Simulation summary

crystal, space group, system, functional, remark, result, observed
VRh3, R-3m, -, DFT-HSE06, -, density of states within about 0.4 eV of the Fermi energy 0.431 states/eV per atom; highest Γ-point phonon frequency of the simulation cell 288.9 cm-1, -
NbAu3 intermetallic, "R-3m, #166", -, DFT-PBEsol, -, density of states within about 0.4 eV of the Fermi energy 1.662 states/eV per atom; highest Γ-point phonon frequency of the simulation cell 145.9 cm-1, -
iron tin silicide (FeSnSi), "I4/mmm, #139", -, DFT-HSE06, -, density of states within about 0.4 eV of the Fermi energy 0.220 states/eV per atom; DOS spin polarization near E_F 44.15 %; largest local spin magnetic moment μ_spin 2.459 μ_B, -
Pd4Ag, C2/m, -, DFT-PBEsol, doubtful: it relaxed to a cell whose proportions differ from the given one's by over 8%, density of states within about 0.4 eV of the Fermi energy 1.442 states/eV per atom, -
Ta5Co intermetallic, "P2/m, #10", -, SCAN+rVV10, -, density of states within about 0.4 eV of the Fermi energy 0.724 states/eV per atom; DOS spin polarization near E_F -0.34 %; largest local spin magnetic moment μ_spin 1.489 μ_B, -
vanadium selenide (V2Se5), "C2/c, #15", -, DFT-PBEsol, -, density of states within about 0.4 eV of the Fermi energy 0.729 states/eV per atom; DOS spin polarization near E_F 15.12 %; largest local spin magnetic moment μ_spin 0.820 μ_B, -
chromium aluminum gallium carbide (Cr6Al2GaC3), "C2/m, #12", -, MS-PBEl, -, density of states within about 0.4 eV of the Fermi energy 0.664 states/eV per atom; DOS spin polarization near E_F -14.42 %; largest local spin magnetic moment μ_spin 1.850 μ_B, -
CuAsTe, Pnma, -, DFT-HSE06, -, density of states within about 0.4 eV of the Fermi energy 0.126 states/eV per atom, -
calcium iron lead oxide (Ca3Fe2PbO9), "P-3m1, #164", with the lattice vectors of Ba3Fe2PbO9, r2SCAN+rVV10, -, density of states within about 0.4 eV of the Fermi energy 0.116 states/eV per atom; DOS spin polarization near E_F 69.73 %; largest local spin magnetic moment μ_spin 3.360 μ_B, -
Sn3Ge4C3, Cm, -, DFT-r2SCAN, "doubtful: the k-mesh, or the interpolation on it, may be too coarse", density of states within about 0.4 eV of the Fermi energy 0.214 states/eV per atom, -
hcp Ag, "P63/mmc, #194", -, SCAN, -, density of states within about 0.4 eV of the Fermi energy 0.266 states/eV per atom, -
spinel MgV2O4, Fd-3m, "+3% biaxial strain in the (001) plane, other dimensions held", r2SCAN-L, not the ground state, density of states within about 0.4 eV of the Fermi energy 0.548 states/eV per atom; DOS spin polarization near E_F 99.23 %; largest local spin magnetic moment μ_spin 1.842 μ_B, "MgV2O4 (Fd-3m): ordered moment = 0.47 μB (for V, the component along c, at a low temperature, by neutron diffraction, on a single crystal)"
Sr2PtZnN, P4/mmm, -, DFT-HSE06, -, density of states within about 0.4 eV of the Fermi energy 0.523 states/eV per atom; highest Γ-point phonon frequency of the simulation cell 885.4 cm-1, -
Sc2Mn3RuSi4, C222, -, DFT-r2SCAN, -, density of states within about 0.4 eV of the Fermi energy 0.474 states/eV per atom; DOS spin polarization near E_F -3.64 %; highest Γ-point phonon frequency of the simulation cell 478.0 cm-1; largest local spin magnetic moment μ_spin 2.886 μ_B; energy relative to the composition-weighted average of ScMn2Si2 and ScRu2Si2 in their I4/mmm forms -6.936 meV/atom, -
hafnium tantalum palladium antimonide (HfTa3Pd2Sb6), "Fmm2, #42", -, HISS, -, density of states within about 0.4 eV of the Fermi energy 0.447 states/eV per atom; energy relative to the composition-weighted average of Ta2PdSb3 and Hf2PdSb3 in their P-4m2 forms 11.37 meV/atom, -
Lu3ScB8, P6/mmm, -, r2SCAN+SOC, -, density of states within about 0.4 eV of the Fermi energy 0.263 states/eV per atom; energy relative to the composition-weighted average of ScB2 and LuB2 in their P6/mmm forms 5.422 meV/atom, -